Calculated properties

DFT-HSE06 run on wolframite-type magnesium molybdate, Bi_Mo, substitution level 1/4 (remark: doubtful: it includes the strain energy of another functional's geometry) finished: substitution energy = 7.77 eV
DFT-PBEsol run on HfZrCoNi (Amm2) (remark: without LO-TO splitting) finished: highest Γ-point phonon frequency = 224 1/cm
HSEsol run on Au2Ag7 (P-62m) finished: electronic DOS in a window of about ±0.4 eV centered on the Fermi energy = 0.231 states/eV per atom
DFT-PBEsol run on FePt4Pd4 (I4/mmm), (110) surface, 17.4 Å film finished: electronic DOS in a window of about ±0.2 eV centered on the Fermi energy = 1.095 states/eV per atom, DOS spin polarization near EF = -5.91 %, maximum spin magnetic moment on a single atom = 3.288 μ_B
DFT (LDA) run on LaLuRh5B4 (Fmm2) (remark: doubtful: it includes the strain energy of another functional's geometry) finished: ΔE_mix vs. Fmmm La2Rh5B4 and Fmmm Lu2Rh5B4 = 16.47 meV/atom
DFT-PBEsol run on ScIrGa (0 0 1) surface (Pnma), 7.5 Å thick film finished: electronic DOS in a window of about ±0.2 eV centered on the Fermi energy = 0.828 states/eV per atom
DFT-r2SCAN run on Pd20Te7 (R-3), Zn_Pd (site 3 of 4), substitution level 1/20 finished: electronic DOS in a window of about ±0.4 eV centered on the Fermi energy = 0.415 states/eV per atom
HISS run on RuFe2Al3 (1 1 0) surface (P4/mmm), 6.2 Å thick film (remark: doubtful: the cells may be in different spin or electronic states, so their differences needn't come from the stated change) finished: electronic DOS in a window of about ±0.2 eV centered on the Fermi energy = 0.216 states/eV per atom, DOS spin polarization near EF = 42.21 %, maximum spin magnetic moment on a single atom = 2.651 μ_B
HSEsol run on Ru2CoCu (11-20) surface (P-6m2), 5.2 Å thick film finished: magnetic moment = 1.40 μB/atom
DFT-HSE06 run on RbLi2F3 (1 0 0) surface (I4/mmm), 5.8 Å thick film finished: calculated direct band gap = 7.429 eV
DFT-r2SCAN run on Ru5Rh4Pt (Pm), neutral Ru-on-Rh antisite (next to 2 Pt, 6 Rh and 4 Ru), 40-atom cell finished: avg. 1NN radial relaxation around the defect (+ outward, − inward) = -0.012 Å, maximum atomic displacement in the host lattice = 0.017 Å
DFT (LDA) run on TiMo3 (P21/m) (remark: doubtful: it includes the strain energy of another functional's geometry) finished: formation enthalpy = -0.15 eV atom⁻¹
DD-r2SCANH run on Ruddlesden–Popper Sr3Ti2O7 finished: calculated widest gap in the density of states around EF = 4.096 eV, calculated energy gap between occupied and unoccupied states = 4.096 eV [measured: optical gap 3.22 eV (taken as an indirect gap, at an unstated temperature, by photocurrent spectroscopy)]
DFT-r2SCAN run on 4H-zinc(II) sulfide, Ru_Zn (site 2 of 2), substitution level 1/16 finished: substitution energy = 3.36 eV
r2SCAN+SOC run on RuAl2 (Fddd), Ga_Al, substitution level 1/32 (remark: doubtful: it includes the strain energy of another functional's geometry) finished: substitution energy = 0.46 eV
DFT-PBEsol run on magnesium fluorotitanate (MgTiF6) (P-31c), In_Ti, substitution level 1/6 finished: calculated widest gap in the density of states around EF = 4.590 eV, calculated energy gap between occupied and unoccupied states = 0.000 eV
PET-MAD-S 1.6 (machine-learned potential) run on CsRbHgF6 (P3m1), v_F (q = 0) (3-fold site), 27-site supercell, all Δμ = 0 relative to the elemental phases (remark: doubtful: the cells may differ in a second way, such as a distortion that only some of them made, so their differences needn't come from the stated change) finished: formation energy E_f = 0.42 eV
r2SCAN-L run on Pt2AgTe3 (P-3m1), Te_Pt (q = 0) (next to 2 Ag and 4 Te), 36-atom supercell finished: electronic DOS in a window of about ±0.4 eV centered on the Fermi energy = 0.270 states/eV per atom
DFT (LDA) run on MgZn3Si2O8 (C2), v_Zn (q = 0) (site 2 of 2), 28-site supercell, all Δμ = 0 relative to the elemental phases (remark: doubtful: it includes the strain energy of another functional's geometry) finished: formation energy E_f = 7.07 eV
DFT-HSE06 run on La2IrRhB2N2 (P-4m2), (001) surface, 15.0 Å film finished: electronic DOS in a window of about ±0.2 eV centered on the Fermi energy = 0.184 states/eV per atom
DFT-r2SCAN run on PtCo2RuAl4 (I4/mmm) finished: electronic DOS in a window of about ±0.4 eV centered on the Fermi energy = 0.262 states/eV per atom, DOS spin polarization near EF = 3.17 %, maximum spin magnetic moment on a single atom = 0.711 μ_B
DFT-PBEsol run on HfNiAl (10-10) surface (P-62m), 11.8 Å thick film finished: E_surf = 2.43 J/m^2
DFT-HSE06 run on Y6AlTe2 (P-62m), Te_i (q = 0), 27-site supercell, all Δμ = 0 relative to the elemental phases (remark: doubtful: it includes the strain energy of another functional's geometry) finished: formation energy E_f = -0.37 eV
r2SCAN+SOC run on Hf2ZrRhAu2Al3 (Amm2), neutral Hf-on-Au antisite, 36-atom cell finished: electronic DOS in a window of about ±0.4 eV centered on the Fermi energy = 0.518 states/eV per atom
DFT-PBEsol run on barium hexafluorostannate (BaSnF6) (Fm-3m), (0 0 1) surface, 9.1 Å thick film finished: E_surf = 0.23 J/m^2
OFR2 run on ScV2B6 (P6/mmm), Nb substituting for V, 1 in 12 finished: electronic DOS in a window of about ±0.4 eV centered on the Fermi energy = 0.325 states/eV per atom
rVV10 run on TiSn3S3Se5 (Pm), sheet, 1 layer finished: cleavage energy = 0.38 J/m^2
DFT-HSE06 run on Sr4Ag3AuBi4 (P-43m) finished: formation enthalpy = -0.67 eV atom⁻¹
DFT-HSE06 run on LaRuGe3 (I4mm), Si_Ge (5-fold site), substitution level 1/15 finished: substitution energy = -0.05 eV
DFT-HSE06 run on Nb9Mo7 (Pm-3m), Sn substituting for Nb (next to 7 Mo and 1 Nb), 1 in 18 finished: electronic DOS in a window of about ±0.4 eV centered on the Fermi energy = 0.634 states/eV per atom
DFT-HSE06 run on Au8Ag (I4/mmm), (110) surface, 18.3 Å film finished: work function Φ = 4.94 eV
TM run on Mo6C2AsP (Amm2) finished: electronic DOS in a window of about ±0.4 eV centered on the Fermi energy = 0.709 states/eV per atom